First-principles data

Crystal, Space group, System, Theory, Remark, Mean atomic volume [Å³/atom], expt.
hexagonal YAuSi, #186, -, LDA, doubtful: it relaxed to a cell whose proportions differ from the given one's by over 8%, 19.3, volume 20.03 Å³/atom (diffraction)
trigonal In2AlNSb2, #156, -, HSE06, -, 25.8, -
orthorhombic BaTl2Se4, #66, -, PBEsol, -, 31.4, -
orthorhombic Cs2KNaOI2, #71, biaxially strained by +1.2% in the (001) plane, PBEsol, -, 37.3, -
tetragonal Au2Cu3, #139, P = 3 GPa, HSEsol, -, 13.4, -
FeAu2Sb, I4/mmm, -, HSE12s, not the ground state; doubtful, 19.0, -
tetragonal ordered Ga0.5Al0.5N, #123, -, r²SCAN0, -, 8.7, -
rhombohedral ordered Ti3W0.5Mo0.5C2, #160, -, HSE06, -, 12.6, -
cubic TiAl3Co4, #229, -, EAM (force field), -, 13.5, -
tetragonal Sr2FeO2F2, #139, uniaxial strain ∥ [110]: -2.4%, PET-OMat-S (machine-learned potential), -, 15.1, -
trigonal LaTaNi2Ge2, #164, -, LAK, -, 18.4, -
orthorhombic Ti2CuB2, #65, -, PET-OMAD-S (machine-learned potential), -, 10.6, -
orthorhombic MgLaPdSi2, #22, -, PET-OMAD-S (machine-learned potential), -, 18.8, -
orthorhombic ordered In0.75Al0.25P0.5As0.5, #35, -, PBEsol, -, 25.3, -
rhombohedral KLiTlSb, #160, -, AM05, -, 32.5, -
orthorhombic HfTi2Fe3Al6, #44, -, HISS, -, 13.4, -
tetragonal Ti2FeIr2NiAl2, #115, -, MACE-MPA-0 (machine-learned potential), -, 13.6, -
monoclinic BaSrAg2S2Se, #8, -, PBEsol, -, 25.8, -
monoclinic ordered K0.5Na0.5AgC2N2, #10, P = 2 GPa, LDA, -, 15.4, -
rhombohedral NaCa2InBr6, #146, -, optPBE-vdW, -, 33.9, -
trigonal Mg2Cd4S3Se3, #156, P = 1.5 GPa, PBEsol, -, 25.0, -
tetragonal ordered LaCoSn0.5Si0.5, #99, -, r²SCAN, -, 22.5, -
antiperovskite Sc3InN, #221, uniaxial strain ∥ [111]: -3%, PET-MAD-S 1.6 (machine-learned potential), -, 17.3, unstrained Sc3InN (Pm-3m): volume 17.60 Å³/atom (diffraction)
hexagonal Ni3In2Sb, #191, -, AM05, -, 16.7, -
rhombohedral ordered Ge0.2Sn0.8S, #166, -, r²SCAN+SOC, -, 23.5, -
orthorhombic Zr4RuCu, #65, -, LDA, -, 18.1, -
ZrNbAs, I4/mmm, +1.6% biaxial strain in the (001) plane, PBEsol, -, 18.4, -
delafossite CuFeO2, -, -, PBEsol, doubtful: it relaxed to a cell whose proportions differ from the given one's by over 8%, 9.6, volume 11.41 Å³/atom (diffraction)
trigonal TaMoS3Te, #156, biaxially strained by +2% in the (0001) plane, rVV10, -, 21.7, -
monoclinic BaSr2Pb3Se6, #12, -, r²SCAN, -, 31.3, -
monoclinic Te2PtS6, #12, -, rVV10, -, 24.0, -
trigonal Ag2ZrP2, #164, -, HSE12s+SOC, -, 18.5, -